Simulation summary

Q: What does PET-OMAD-S (machine-learned potential) give for SnPbYI7 (Cm)?
A: The V/N is 40 Å^3/atom.

Task: estimate the TPSS result for Hg₂Cd₃S₅ (R3m, no. 160).
Answer: calculated minimum direct energy gap 0.372 eV

Q: What does r2SCAN give for Pt₂TiO₆ (P3̄1m, no. 162)?
A: The mh* (harmonic average over directions) is 1.547 m_0.

Q: What does r2SCAN give for Co₂Sr₃O₆ (I4/mmm, no. 139)?
A: The magnetization M is 0.6 μ_B/atom.
Experimentally, Co2Sr3O6 (R-3c) has a saturation moment per atom of 0.4091 μB (powder, in a saturating field, SQUID magnetometry).

Q: What does HSE06 give for Al₇PAs₅Sb (R3m, no. 160)?
A: The calculated band gap is 1.0 eV.

Task: estimate the PBEsol result for InAsO₂ (R3̄m, no. 166).
Answer: DOS near EF (about ±0.2 eV) 0.151 states/eV per atom, average vF 10.70 10⁵ m/s, VRH shear modulus G 50.09 GPa, Young's modulus (Voigt–Reuss–Hill average) 133.2 GPa, elastic stiffness coefficient c11 180.5 GPa and elastic stiffness coefficient c12 87.74 GPa

Q: What does PBEsol give for Sr2TlInBr6 (R3)?
A: The mean electronic dielectric constant ε∞ is 3.639, the polarization-averaged long-wavelength refractive index is 1.908 and the Δn (ne − no) is -0.033.

Q: What does r2SCAN give for PtMo (Pmma, no. 51) (uniaxial [001] strain of +0.5%) (remark: without LO-TO splitting)?
A: The highest phonon wavenumber at q = 0 (without LO–TO splitting) is 220 cm^-1.

Task: estimate the HSE06 result for Ga₅P₂As₂Sb (R3m, no. 160) (-0.5% isotropic strain within the (101̄0) plane).
Answer: calculated minimum direct energy gap 0.502 eV, strain energy Es 0.576 meV per atom and average in-plane normal stress (+ tensile, − compressive) -0.808 GPa

Task: estimate the PET-OMAD-S (machine-learned potential) result for Ti₄Bi₂O₁₁ (C2/m, no. 12) (uniaxial [010] strain of +1%).
Answer: strain energy Es 0.887 meV per atom and uniaxial stress σ (positive in tension) 2.417 GPa

Q: What does RS-DDH+SOC give for SnCuLiMgS₄ (I4̄, no. 82) (+3% isotropic strain within the (001) plane)?
A: The calculated minimum direct energy gap is 2.330 eV.

Q: What does PBEsol give for O3-NaCoO2 (R-3m) (remark: doubtful: two programs disagree under PBEsol)?
A: The c-axis lattice thermal conductivity at 300 K is 12.65 W/(m K).
Experimentally, NaCoO2 (R-3m) has a thermal conductivity of 37 W/(m K) (in the basal plane, 300 K).

Q: What does TM give for PNS (P3₂, no. 145)?
A: The V/N is 16 Å^3/atom.

Task: estimate the vdW-DF-cx result for Al₂IrCu₃Ta₂ (P4mm, no. 99).
Answer: DOS near EF (about ±0.2 eV) 0.464 states/eV per atom

Q: What does SCAN+rVV10 give for Ga₂In₂S₃Te (Cm, no. 8)?
A: The ΔHf is -0.6 eV atom⁻¹.

Q: What does r2SCAN+D3(BJ)-ATM give for alpha-Bi₂SeO₅ (Aem2, no. 39) (uniaxial [001] strain of +1.6%)?
A: The strain energy Es is 1.122 meV per atom and the uniaxial stress σ (positive in tension) is 1.430 GPa.